DFT results

According to DFT (r2SCAN), ScYCSe [P-3m1, #164] has an E_form of -1.4 eV atom⁻¹.
According to DFT (PBEsol), SrB2PtO6 [R-3, #148] (under an applied pressure of 6 GPa) (remark: without LO-TO splitting) has a highest phonon wavenumber at q = 0 (without LO–TO splitting) of 1296 1/cm.
According to DFT (PBEsol), CoO (cobalt monoxide) [P42/mmc, #131] has a net spin moment of 0.2 μB per atom.
According to DFT (LDA), Ca5B3O9F [Cm, #8] (uniaxially strained by +0.75% along [010]) has a theoretical direct gap Eg,dir of 4.122 eV.
According to DFT (PBEsol), VWSi4 [P4/nmm, #129] (remark: without LO-TO splitting) has a highest phonon wavenumber at q = 0 (without LO–TO splitting) of 430 1/cm.
According to DFT (r2SCAN), AuNa2H5 [I4mm, #107] has a static εr of 8.
According to DFT (PBEsol), In3NaSb2Te2 [P-4m2, #115] has an average volume per atom of 36 Å³ per atom.
According to WC, Ti2Sn [P63/mmc] has an average volume per atom of 18 Å³ per atom. As measured, it has a volume of 17.81 Å³/atom (diffraction).